{"compound": "Hg3Cd2MgS6", "space_group": "Cm, No. 8", "method": "r2SCAN meta-GGA", "atomic volume [Å³/atom]": 25.2}
{"compound": "AlAgSb4O12", "space_group": "P2/m, No. 10", "method": "GGA-PBE", "remark": "doubtful", "near-Fermi-level density of states (DOS, window half-width ≈ 0.4 eV) [states/eV per atom]": 0.063}
{"compound": "TaAsP", "space_group": "C2/m, No. 12", "system": "(010) facet, 8.3 Å thick film", "method": "GGA-PBEsol", "surface energy σ [J m-2]": 2.03}
{"compound": "ordered InTe0.5Se0.25S0.25", "space_group": "P3m1, No. 156", "system": "sulfur-site bromine (BrS), 1 in every 4 substituted", "method": "PET-OMat-S+D3(BJ) (machine-learned potential)", "ΔE_sub [eV]": 0.14}
{"compound": "WGeSi", "space_group": "I4mm, No. 107", "system": "(110) facet, 13.9 Å thick film", "method": "GGA-PBE", "average nearest-neighbour interatomic distance [Å]": 2.581, "film thickness t from the outermost nuclear positions [Å]": 12.03, "shortest interatomic distance [Å]": 2.497}
{"compound": "Nb2CuKO6", "space_group": "R32, No. 155", "method": "r2SCAN meta-GGA", "remark": "doubtful: the cell and its end members may not have kept one structure", "mixing energy relative to CuNbO3 and KNbO3 in the R-3c structure [meV atom⁻¹]": 73.11}
{"compound": "ordered Sn0.5Ge0.5N", "space_group": "Ima2, No. 46", "system": "(010) facet, 7.7 Å thick film", "method": "GGA-PBE", "electron affinity χ [eV]": 3.35}
{"compound": "AgSbSeTe", "space_group": "P3m1, No. 156", "system": "selenium-site iodine (ISe), -2% biaxial strain in the (0001) plane, 1/9 doping", "method": "GGA-PBE", "remark": "doubtful", "ΔE_sub [eV]": 0.19}
{"compound": "MoCrW2O12", "space_group": "Pmm2, No. 25", "method": "PET-MAD-S 1.6 (machine-learned potential)", "remark": "doubtful: the cell and its end members may not have kept one structure", "mixing energy relative to WMoO6 and WCrO6 in the Pmma structure [meV atom⁻¹]": 17.20}
{"compound": "zinc monoselenide", "method": "WC", "calculated VBM–CBM gap [eV]": 1.19, "measured": "band gap = 2.58 eV (298 K, direct)"}
{"compound": "ilmenite-type NiMnO3", "space_group": "R-3, No. 148", "system": "nickel-site cadmium (CdNi), 1 in every 8 substituted", "method": "GGA-PBEsol", "calculated maximum gap around the Fermi energy [eV]": 0.698, "calculated E_LUMO − E_HOMO [eV]": 0.698, "measured": "NiMnO3 (rhombohedral, R-3): band gap = 2.2 eV (nanostructure, UV-visible absorption)"}
{"compound": "SnPbO2", "space_group": "Pmma, No. 51", "system": "sheet, 1-layer slab", "method": "rev-vdW-DF2", "heat of formation [eV atom⁻¹]": -1.28}